Within DFT-LDA, wurtzite GaN (P63mc, hexagonal) (-1% axial strain in the [0001] direction) is found to have a volume per atom of 11.1 Å^3/atom. In experiments on unstrained GaN (P63mc), the volume is 11.52 Å³/atom (diffraction). Within PW91, B2 RuAl is found to have a volume per atom of 13.7 Å^3/atom. When it is measured, the volume is 13.39 Å³/atom (diffraction). Within PET-OMat-S (machine-learned potential), beta-LiAl (-1.5% axial strain in the [111] direction) is found to have a volume per atom of 15.7 Å^3/atom. orthorhombic SiS2 (Ibam, orthorhombic) was studied in PBE+D3(BJ), where its volume per atom equals 23.6 Å^3/atom. Experimentally, it has a volume of 24.65 Å³/atom (diffraction). In (I4/mmm, tetragonal) was studied in r²SCAN, where its volume per atom equals 26.3 Å^3/atom. As measured, In (I4/mmm) has a volume of 25.49 Å³/atom (diffraction). Li3Sb (Fm-3m, cubic) was studied in MACE-MPA-0 (machine-learned potential), where its volume per atom equals 17.6 Å^3/atom. Measurements on it find a volume of 17.64 Å³/atom (diffraction). Ba2NH (R-3m) (+1% biaxial strain in the (0001) plane) was studied in PET-OMat-S (machine-learned potential), where its volume per atom equals 25.1 Å^3/atom. In the lab, unstrained Ba2NH (R-3m) shows a volume of 23.97 Å³/atom (293 K, diffraction). Within GGA-PBEsol, KBi2 (Fd-3m, cubic) is found to have a volume per atom of 34.7 Å^3/atom. Within GGA-PBEsol, B2 NiAl is found to have a volume per atom of 11.7 Å^3/atom. In the lab, it shows a volume of 11.96 Å³/atom (diffraction). Within GGA-PBEsol, MgZnSSe (P3m1, trigonal) is found to have a volume per atom of 22.4 Å^3/atom. Within GGA-PBEsol, Cu2ScGaO4 (R-3m) (2 + 2 superlattice) is found to have a volume per atom of 11.7 Å^3/atom. Within SevenNet-0 (machine-learned potential), MgZn2O3 (P3m1) (+0.5% uniaxial strain along [0001]) is found to have a volume per atom of 12.4 Å^3/atom.